Simulation summary

compound; space group; case; observed; theory; remark; result
RhAl3; No. 136; Ir(Rh) center, site fraction 1/8; -; PET-OMat-S (machine-learned potential); -; substitution energy E_sub 0.0 eV
Ti2Ni-type Hf2Rh; -; -; -; r2SCAN+SOC; -; density of states N(E) averaged over approximately E_F ± 0.4 eV 0.810 states/eV per atom
V3Mo2Ru; No. 65; (010) face, 12.8 Å thick film; -; hybrid DFT (HSE06); -; computed bandgap 0.0 eV
K2SnBr4; C2/m; (001) surface, 15.7 Å film; -; HISS; -; computed bandgap 3.5 eV
GeSe (germanium monoselenide); No. 166; 2D sheet, number of layers: 2; GeSe (Pnma): electron affinity 4.27 eV (ionisation energy less the band gap); rVV10; -; electron affinity (EA) 4.5 eV
β-tungsten; -; (311) face, 5.9 Å thick film; W (bcc, Im-3m): work function 4.5 eV (single crystal, (311) face, probe-hole field emission microscopy); HSE03; -; work function Φ 4.4 eV
La4Co2PdAuC2; No. 139; -; -; PET-OMat-S (machine-learned potential); -; formation energy per atom -0.5 eV/atom
MgScNi; No. 63; (001) face, 5.7 Å thick film; -; HSEsol; -; density of states N(E) averaged over approximately E_F ± 0.2 eV 0.609 states/eV per atom
ordered InP0.6As0.4; No. 5; (100) face, 14.1 Å thick film; -; DFT (PBEsol); -; electron affinity (EA) 3.6 eV
CsCl-type cesium hydride; -; (110) face, 15.8 Å thick film; CsH (Fm-3m): band gap 4.4 eV (at zero pressure); DFT (r2SCAN); doubtful: the cell, or its vacuum, may be too small for this result; computed bandgap 2.6 eV
Ti2Rh; No. 139; Li(Rh) center, site fraction 1/9; -; r2SCAN+SOC; -; density of states N(E) averaged over approximately E_F ± 0.4 eV 0.609 states/eV per atom
Ni2Cu3Al3; P-62m; -; -; DFT (PBEsol); -; lowest zone-center optical phonon frequency (negative if imaginary) 85.29 cm-1
CoGa2; No. 139; -; -; MACE-MPA-0 (machine-learned potential); -; bulk elastic modulus 98 GPa
Nb2AlC MAX phase; P63/mmc; Be substituting for Al, 1 in 8; -; hybrid DFT (HSE06); -; density of states N(E) averaged over approximately E_F ± 0.4 eV 0.294 states/eV per atom
La2Rh2Pd; -; film, in (100) orientation,, ≈9-Å-thick layer, indices in the ordered crystal's lattice basis; -; hybrid DFT (HSE06); -; density of states N(E) averaged over approximately E_F ± 0.2 eV 0.444 states/eV per atom
Sr3Au2Sn2Pb2; Cm; -; -; MACE-MPA-0 (machine-learned potential); -; volume per atom 30 A^3/atom
Y2Ag2Ga3; C2/m; -; -; SG4; -; formation energy per atom -0.5 eV/atom
InGaAl3P5; No. 1; Va(Al)^× center (site 2 of 3), relative to the pure elements, supercell of 40 atoms; -; DFT (r2SCAN); -; energy of formation 5.4 eV
Ta4GaAlC2; No. 187; -; -; r2SCAN+D3(BJ)-ATM; -; density of states N(E) averaged over approximately E_F ± 0.2 eV 0.321 states/eV per atom
YMn2PN; No. 63; (100) face, 5.4 Å thick film; -; DFT (PBEsol); -; total magnetic moment per atom 0.6 Bohr magnetons per atom
ScVO3; No. 148; -; -; AM05; -; "density of states N(E) averaged over approximately E_F ± 0.2 eV 0.598 states/eV per atom; electron spin polarization in an energy window around E_F 100 %; highest spin moment of any atom 1.781 μ_B"
MoPtNi2; Pnma; Au substituting for Pt, 1 in 8; -; AM05; -; density of states N(E) averaged over approximately E_F ± 0.4 eV 0.800 states/eV per atom
TaMoN; No. 129; Se(N) center, site fraction 1/8; -; v2-sregTM; -; density of states N(E) averaged over approximately E_F ± 0.4 eV 0.281 states/eV per atom
Ca3SnSe4; No. 123; (110) face, 5.9 Å thick film; -; HSE03; -; electron affinity (EA) 2.4 eV